First-principles data

Ta2Zr3MoC6 (P3m1) / PET-OMAD-S (machine-learned potential) (remark: without LO-TO splitting) / highest phonon wavenumber at q = 0 (without LO–TO splitting): 697 1/cm
Nb3WO8 (No. 71), at 20 GPa / MS2 / near-Fermi-level density of states (DOS, window half-width ≈ 0.4 eV): 0.412 states/eV per atom
K2MgO2 (No. 71) / GGA-PBEsol / isotropic shear modulus μ (Hill approximation): 12.56 GPa / Hill Young's modulus EH: 34.37 GPa / VRH Poisson's ratio: 0.368 / longitudinal sound speed in the polycrystalline material: 4.916 km s⁻¹ / transverse elastic wave velocity in the polycrystal: 2.245 km s⁻¹
MnPO3 (No. 12) / rev-vdW-DF2 / density ρ: 3.769 g/cm³ / mean nearest-neighbour distance: 1.688 angstrom / lattice parameter along the a axis: 5.112 angstrom / lattice constant b: 8.853 angstrom / unit-cell edge length c: 5.477 angstrom / interaxial angle β in the conventional cell: 107.8 degrees
B2 AuZn / GGA-PBEsol / formation energy from the elements: -0.2 eV atom⁻¹; vs experimental value: formation enthalpy = -46.1 kJ/mol, or -0.239 eV/atom (298 K)
K5AgS3 (No. 189) / PBE+D4 / calculated energy gap: 1.2 eV
ordered Sn0.75Ge0.25O2 (No. 71) / GGA-PBE / calculated energy gap: 0.6 eV
InGa2Al3N6 (No. 8), -0.5% uniaxial strain along [001] / GGA-PBEsol / volume per atom: 11 Å³/atom
PbHf3Se8 (No. 65), -1.5% uniaxial strain along [010] / SevenNet-l3i5 (machine-learned potential) / energy relative to the unstrained structure: 1.549 meV atom⁻¹ / uniaxial stress σ (positive in tension): -1.180 GPa
BaSrPbSnO6 (No. 156) / HSE / calculated energy gap: 3.1 eV
lonsdaleite elemental silicon, -1% biaxial strain in the (10-10) plane / PET-OMAD-S (machine-learned potential) (remark: without LO-TO splitting) / highest phonon wavenumber at q = 0 (without LO–TO splitting): 505 1/cm; vs experimental value: unstrained Si (4-layer polytype, P63/mmc): highest zone-centre phonon = 516 cm⁻¹ (powder, Raman at room temperature)
TlInS2-II (R-3m), +2.25% shear strain between [0001] and [11-20] / HSE06@PBE / calculated direct gap Eg,dir: 1.644 eV; vs experimental value: unstrained TlInS2 (layered, C2/c): smallest direct gap = 2.58 eV (10 K, absorption and reflection spectroscopy)
AuCdPb8 (No. 21) / RPBE / volume per atom: 33 Å³/atom
Pb3GeSn2 (No. 8) / MACE-MPA-0 (machine-learned potential) / volume per atom: 37 Å³/atom
La3YMn4Ge4 (P4mm) / GGA-PBE / lattice parameter along the a axis: 4.193 angstrom / unit-cell edge length c: 14.72 angstrom
ordered Sn0.5Ge0.5Bi2Te4, free-standing 2D crystal / SCAN (remark: doubtful: the k-points may have missed a band edge, or a crossing of bands) / valence band maximum below the vacuum level: 5.2 eV
Mg2GaVP4 (No. 82), +1% biaxial strain in the (100) plane / HSE / calculated direct gap Eg,dir: 1.235 eV
ScGe2InTe5 (P3m1) / GGA-PBE (remark: doubtful: it includes the strain energy of another functional's geometry) / formation energy from the elements: -0.4 eV atom⁻¹
InScO3 (No. 160) / MACE-MPA-0 (machine-learned potential) / formation energy from the elements: -2.2 eV atom⁻¹
rutile-type ruthenium oxide, +1.2% biaxial strain in the (001) plane / GGA-PBEsol / calculated energy gap: 0.0 eV; vs experimental value: unstrained RuO2 (P42/mnm): band gap = 0 eV (a metal, no gap)
elemental selenium (No. 152), +1.5% uniaxial strain along [0001], other dimensions held / PBE+D3(BJ) (remark: doubtful: the k-points may have missed a band edge, or a crossing of bands) / directionally averaged hole effective mass (harmonic mean): 0.245 m_0; vs experimental value: unstrained Se (trigonal, P3121): hole mass = 1.4 m_e (density-of-states)
ordered Ga0.5Al0.5P (No. 160), at 1.5 GPa / revPBE+D3(BJ) / volume per atom: 20 Å³/atom
Cd3Y2In3 (No. 187) / PW91 / volume per atom: 27 Å³/atom
RbK2Mn2F7 (No. 139), +0.5% biaxial strain in the (001) plane / r²SCAN (remark: not the ground state) / volume per atom: 16 Å³/atom
Sn2LiAg3H4 (No. 5) / GGA-PBE / calculated energy gap: 0.0 eV
boron monophosphide (No. 187) / LDA / frequency of the lowest Γ-point optical mode (negative values denote imaginary frequencies): 41.14 1/cm
WIrO4 (No. 65), -1.6% uniaxial strain along [010] / LDA / volume per atom: 11 Å³/atom
delta3-molybdenum mononitride / r²SCAN / lattice parameter along the a axis: 5.749 angstrom / unit-cell edge length c: 5.640 angstrom / density ρ: 9.049 g/cm³ / mean nearest-neighbour distance: 2.143 angstrom / shortest center-to-vertex distance in the Mo coordination polyhedron: 2.129 angstrom / longest Mo bond length in the first coordination shell: 2.224 angstrom; vs experimental value: a = 5.725, c = 5.608 Å (hexagonal, N superlattice); MoN (hexagonal): density = 9.2 g/cm³ (298 K)
ordered CdS0.5Se0.5 (No. 160) / GGA-PBE (remark: doubtful) / average ε∞: 7.622 / mean long-wavelength refractive index: 2.761; vs experimental value: CdS0.5Se0.5 (alloy, P63mc): refractive index = 2.35 (film, transmission)
TiTaO4 (No. 65) / GGA-PBE / formation energy from the elements: -2.9 eV atom⁻¹
Fe7Co4Ni3 (No. 6), +0.75% shear strain between [001] and [010] / GGA-PBEsol / near-Fermi-level density of states (DOS, window half-width ≈ 0.4 eV): 1.127 states/eV per atom / spin polarization around the Fermi energy: -27.96 % / largest local magnetic moment (spin contribution): 2.529 μ_B / energy relative to the unstrained structure: 0.243 meV atom⁻¹ / shear stress: 0.978 GPa
Mn2TlS2 (I4/mmm) / PET-OMat-S (machine-learned potential) (remark: doubtful: it relaxed to a cell whose proportions differ from the given one's by over 8%) / isotropic shear modulus μ (Hill approximation): 16.08 GPa / Hill Young's modulus EH: 41.63 GPa / elastic stiffness c11: 96.88 GPa / elastic stiffness c12: 60.55 GPa / elastic stiffness c13: 24.88 GPa / elastic stiffness c33: 19.76 GPa